Compound; Symmetry; System; Method; Remark; Result; experimental value
tetragonal ordered Ge₀.₅Si₀.₅S₂; No. 82; -; GGA-PBEsol; -; ΔHf -0.51 eV/atom; -
CoNiB2; Pmn21; (100) surface, 4.5 Å film; r2SCAN+rVV10; doubtful: it includes the strain energy of another functional's geometry; surface formation energy 3.29 J m⁻²; -
δ-AuSn; P63/mmc; (11-20) surface, 4.3 Å film; GGA-PBEsol; -; "avg. NN distance rNN 2.733 Å; slab thickness d between the centres of the outermost atoms 2.840 Å"; -
FeCoO2; P4/mmm; (110) surface, 6.3 Å film; GGA-PBEsol; not the ground state; net spin moment 1.72 μB per atom; -
rhombohedral La₄HfTi₃O₁₄; No. 166; -; GGA-PBE; -; computed Eg 3.05 eV; -
(001) rutile-type MgF₂ surface; -; thickness t = 9.3 Å; GGA-PBE; -; electron affinity 1.94 eV; -
(101̄1) rhombohedral Sb surface; -; thickness t = 10.8 Å; PBE+D3(BJ); doubtful; work function 4.57 eV; Sb (rhombohedral, R-3m): work function 4.6 eV
trigonal ordered NbS₀.₇₅Se₁.₂₅; No. 156; As at the Se position (site 5 of 5), substituted fraction x = 1/15; LDA; -; density of states N(E) averaged over approximately EF ± 0.4 eV 0.720 states/eV per atom; -
(100) tetragonal CaPd₂Si₂ surface; No. 139; thickness t = 4.2 Å; r²SCAN; -; computed Eg 0.00 eV; -
TiCrC2; R-3m; (11-20) surface, 8.8 Å film; LDA; doubtful; work function 4.73 eV; -
trigonal HfSeTe; No. 156; 2D sheet, thickness of 2 layers; PBE+D3(BJ); -; "avg. NN distance rNN 2.735 Å; thickness between the outermost atoms 9.769 Å; mean interlayer distance 6.397 Å"; -
AlMo; P2/m; -; revTPSS; -; computed Eg 0.00 eV; -
AuCuSn2; Imm2; -; GGA-PBE; -; volume per atom 21.6 A^3/atom; -
monoclinic IrTe₂; No. 12; -; GGA-PBEsol; -; density of states N(E) averaged over approximately EF ± 0.4 eV 0.255 states/eV per atom; -
tetragonal Ba₂LaCu₂TaO₈; No. 123; In at the Cu position, substituted fraction x = 1/4; LAK; -; density of states N(E) averaged over approximately EF ± 0.4 eV 0.104 states/eV per atom; -
AlGaAs2; Cm; (010) surface, 4.0 Å film; AM05; -; ionization energy 5.45 eV; -
PbBr2; P63mc; sheet, 4 layers; HSE06@PBE; -; computed direct band gap 3.387 eV; bulk PbBr2 (Pnma): optical gap 3.97 eV (8 K, polarized reflectance)
monoclinic Li₆Cl₅Br; No. 10; F at the Cl position (site 2 of 3), substituted fraction x = 1/10; SevenNet-l3i5+D3(BJ) (machine-learned potential); -; substitution energy E_sub -1.46 eV; -
MoSSe; -; Cl at the Se position in a sheet, doped with 25% chlorine; r²SCAN; doubtful; total spin moment ms of the cell 1 μ_B; -
orthorhombic IrCu₅Al₆; No. 47; neutral missing Cu atom (next to 8 Al, 5 Cu and 1 Ir), 24-atom simulation cell, with respect to the elemental phases; GGA-PBEsol; -; formation energy 0.21 eV; -
(001) monoclinic TiMoN₂O₂ surface; No. 12; thickness t = 18.9 Å; MACE-MPA-0 (machine-learned potential); -; surface formation energy 0.23 J m⁻²; -
(112̄0) trigonal PdPtTe₂ surface; No. 164; thickness t = 6.3 Å; GGA-PBE; -; work function 4.64 eV; -
orthorhombic HfZrCN; No. 31; -; GGA-PBE; -; ΔHf -1.20 eV/atom; -
rhombohedral ordered Si₀.₅Ge₀.₂₅Sn₀.₂₅; No. 160; Al at the Si position (next to 1 Ge and 3 Sn), substituted fraction x = 1/14; PET-OMat-S (machine-learned potential); -; substitution energy E_sub 0.33 eV; -